Computed values

Task: estimate the PBEsol result for monoclinic SrZnAs (C2/m, no. 12) (in the SrZnP lattice).
Answer: calculated Eg 0.4 eV

Task: estimate the PBE0 result for rhombohedral CdIn4P4S (R3m, no. 160).
Answer: calculated Eg 1.9 eV

Q: What does DD-r²SCANH give for tungstenite (WS2) (P6_3/mmc, no. 194) (under uniaxial strain of +2.25% in the [11-20] direction, other dimensions fixed)?
A: The calculated Eg is 1.4 eV.
When unstrained WS2 (P63/mmc) is measured, the band gap is 1.3 eV (approximate).

Task: estimate the HSE06 result for IrSi2 (Cmce).
Answer: calculated Eg 0.0 eV

Task: estimate the r²SCANh result for tetragonal Cs4KCuO2Te (P4/mmm, no. 123) (in the Cs4KCuO2Se lattice).
Answer: calculated Eg 1.8 eV

Q: What does LDA give for rhombohedral NaLi2P (R3m, no. 160)?
A: The calculated Eg is 0.5 eV.

Task: estimate the TM result for rhombohedral In3AlPAs3 (R3m, no. 160).
Answer: calculated Eg 0.6 eV

Task: estimate the r2SCAN result for tetragonal Hf2ZrSiO8 (I-42m, no. 121).
Answer: calculated Eg 4.7 eV

Q: What does r2SCAN give for Ti3C2N (P-3m1) (+0.8% uniaxial strain along [1-100])?
A: The calculated Eg is 0.0 eV.

Q: What does HSE06 give for rhombohedral W4Rh (R-3m, no. 166) (in the Nb4Rh lattice)?
A: The calculated Eg is 0.0 eV.

Task: estimate the HSE06@PBE result for ZnSiO3 (R-3c).
Answer: calculated Eg 4.6 eV

Q: What does PBEsol give for VFeCoAl (F-43m)?
A: The calculated Eg is 0.0 eV.

Q: What does HSE06 give for RuAl2 (P4/mmm)?
A: The calculated Eg is 0.0 eV.
Measurements on RuAl2 (Fddd) find a band gap of 0.3 eV (polycrystal, 95% dense, Arrhenius fit of resistivity above 500 K).

Q: What does BEEF-vdW give for Ti4ZrMo3C4 (R3m)?
A: The calculated Eg is 0.0 eV.

Q: What does MS-PBEl give for L12 TiPt3 (Pm-3m) (at 4 GPa)?
A: The calculated Eg is 0.0 eV.

Q: What does HSE06 give for In2GeI4 (C2/m)?
A: The calculated Eg is 1.3 eV.

Q: What does vdW-DF-cx give for rhombohedral In2Al5As6Bi (R3m, no. 160)?
A: The calculated Eg is 0.0 eV.

Task: estimate the TPSSh result for orthorhombic Sc5GaN6 (Pmmm, no. 47).
Answer: calculated Eg 1.0 eV

Task: estimate the DD-r²SCANH result for monoclinic NaSr2AcTe2Se2 (P2/m, no. 10) (+1% [010] uniaxial strain).
Answer: calculated Eg 2.7 eV

Q: What does PBEsol+U+SOC give for rhombohedral NiSiO3 (R-3, no. 148) (under uniaxial strain of -2.25% in the [0001] direction, other dimensions fixed)?
A: The calculated Eg is 3.5 eV.

Q: What does r2SCAN give for tetragonal Y3FeZn2 (P4/mmm, no. 123)?
A: The calculated Eg is 0.0 eV.

Task: estimate the sX-LDA result for TeN2 (Fd-3m).
Answer: calculated Eg 0.0 eV

Q: What does HSE03 give for hexagonal ScHf5 (P-62m, no. 189)?
A: The calculated Eg is 0.0 eV.

Q: What does r2SCAN give for orthorhombic SiCN2 (Pmn2_1, no. 31) (+3% biaxial (001) strain at constant perpendicular cell length)?
A: The calculated Eg is 2.0 eV.

Q: What does HSE06 give for tetragonal CuAgIn4 (P4/mmm, no. 123) (in the AuAgIn4 lattice)?
A: The calculated Eg is 0.0 eV.

Q: What does PBEsol give for tetragonal Mn3FeAl4 (P4/mmm, no. 123)?
A: The calculated Eg is 0.0 eV.

Q: What does HSE06 give for rhombohedral Ag3NO3Se (R3c, no. 161)?
A: The calculated Eg is 2.0 eV.

Q: What does HSEsol give for hexagonal IrCu3 (P6_3/mmc, no. 194)?
A: The calculated Eg is 0.0 eV.

Q: What does evGW0@PBEsol give for monoclinic In2C3N6 (C2/m, no. 12) (-1.5% [100] uniaxial strain)?
A: The calculated Eg is 2.9 eV.

Q: What does rVV10 give for monoclinic Y2HfN2 (C2/m, no. 12)?
A: The calculated Eg is 0.0 eV.

Q: What does HSE06 give for monoclinic RbNaIn2Br4 (P2/m, no. 10)?
A: The calculated Eg is 3.0 eV.

Task: estimate the WC result for hexagonal VCoGe (P6_3/mmc, no. 194) (-2.4% biaxial (0001) strain at constant perpendicular cell length).
Answer: calculated Eg 0.0 eV